Simulation summary

compound & space group & method & result & lab value \\
\hline
TlSbO3 & P-31c & r2SCAN meta-GGA & optical dielectric constant calculated with r2SCAN 4.24 & - \\
KBe2Br3Cl2 & Cm & r2SCAN+rVV10 & formation energy from the elements -1.56 eV atom⁻¹ & - \\
IrPtBeB$_2$ & P4/nmm & r2SCAN meta-GGA & D$_{calc}$ 13.44 g/cm3; E$_{hull}$ (compound itself excluded from the hull) 134 meV atom⁻¹; E$_{coh}$ 6.10 eV atom⁻¹; DOS(E$_F$) 0.28 per eV per atom & - \\
Sr$_8$Bi$_4$Ta$_3$SbO$_{24}$ & P$\bar{1}$ & HSE06 hybrid DFT & calculated electronic band gap 3.25 eV & - \\
Li$_2$SbBr$_4$ & I4/mmm & DFT (PBE) & formation energy from the elements -0.99 eV atom⁻¹ & - \\
CsNiI$_3$ & P6$_3$/mmc & HSE06 hybrid DFT & calculated electronic band gap 2.60 eV & optical gap 1.47 eV (powder, diffuse reflectance) \\
Sc$_2$Cr$_3$O$_{12}$ & Ia$\bar{3}$d & r2SCAN meta-GGA & formation energy from the elements -2.38 eV atom⁻¹ & - \\
TlCl & I4$_1$/amd & r2SCAN+rVV10 & magnetic moment per atom 0.00 μB per atom & - \\